We ran PBEsol+DMFT on MoOs3 [Pmmn] and found that its largest screened d-shell local moment in the paramagnetic phase is 0.083 μ_B, its largest instantaneous d-shell moment m_inst is 1.743 μ_B and its quasiparticle mass enhancement is 1.019. When monoclinic Hg3SnTe3S [Cm] is calculated with PET-OMAD-S (machine-learned potential) (remark: without LO-TO splitting), the ω_max(Γ) is 181 cm⁻¹. We ran r2SCAN+rVV10 on cubic intermetallic Mn3Sn [Fm-3m] (remark: not the ground state) and found that its net magnetic moment μ is 2.74 Bohr magnetons per atom. When monoclinic PbCdSSe [Cm] is calculated with r2SCAN meta-GGA, the reciprocal of the direction-averaged inverse hole effective mass is 0.320 m_e. We ran EV93 on rhombohedral MgAlInHfO6 [R3] and found that its calculated E_gap is 4.13 eV. When orthorhombic intermetallic Mo2Rh3Co3 [Amm2] is calculated with r2SCAN meta-GGA, the calculated E_gap is 0.00 eV. When monoclinic CuBi2O6 (copper bismuth oxide) [C2] is calculated with MACE-MPA-0 (machine-learned potential), the lowest zone-centre optic mode frequency (negative when imaginary) is 76.02 cm⁻¹. When rhombohedral Ti2Se3 (titanium selenide) [R-3m] (+2% uniaxial strain along [11-20]) is calculated with GFN1-xTB (tight binding), the electronic DOS in a window of about ±0.2 eV centered on the Fermi energy is 4.744 states/eV per atom, the energy relative to the unstrained structure is 2.206 meV atom⁻¹ and the uniaxial normal stress (compression negative) is 1.689 GPa. When orthorhombic HgCd4S3Se2 [Imm2] is calculated with Stillinger-Weber (force field), the lowest zone-centre optic mode frequency (negative when imaginary) is 53.19 cm⁻¹. When rhombohedral RbSmO2 (rubidium samarium oxide) [R-3m] is calculated with vdW-DF2, the net magnetic moment μ is 1.25 Bohr magnetons per atom. We ran AM05 on orthorhombic intermetallic FeRhPtNi [Pmmm] and found that its cell volume per atom is 12.7 Å³ per atom. When orthorhombic intermetallic PtSn4 [Ccce] is calculated with DFT (PBEsol), the cell parameter a is 6.416 angstrom, the b is 11.34 angstrom, the unit-cell parameter c is 6.410 angstrom, the ρ is 9.541 g cm⁻³ and the mean nearest-neighbour (NN) spacing is 2.784 angstrom. Experimentally, it has a = 6.419 Å (298 K, Bond X-ray diffractometry, on the paper's own axes). We ran r2SCAN+rVV10 on triclinic NaLi3PtO4 (sodium lithium platinum oxide) [P1] and found that its E_rel (reference: Cm ordering, 58% unlike pairs) is 72.65 meV atom⁻¹. We ran PET-OMat-S (machine-learned potential) on FePt4Zn [P4/mmm] and found that its modulus of rigidity (Hill average) is 67.92 GPa, its VRH-averaged elastic modulus E is 181.9 GPa, its elastic constant C11 is 322.7 GPa, its elastic constant C12 is 91.20 GPa, its elastic constant C13 is 154.9 GPa and its elastic constant C33 is 250.2 GPa. We ran MACE-MPA-0 (machine-learned potential) on orthorhombic Hf2TiNi4Ge4 (hafnium titanium nickel germanide) [Immm] (remark: without LO-TO splitting) and found that its ω_max(Γ) is 282 cm⁻¹. We ran revTPSS on trigonal intermetallic PdNi3Au3In3 [P3m1] (remark: doubtful: it includes the strain energy of another functional's geometry) and found that its formation enthalpy is -0.10 eV/atom.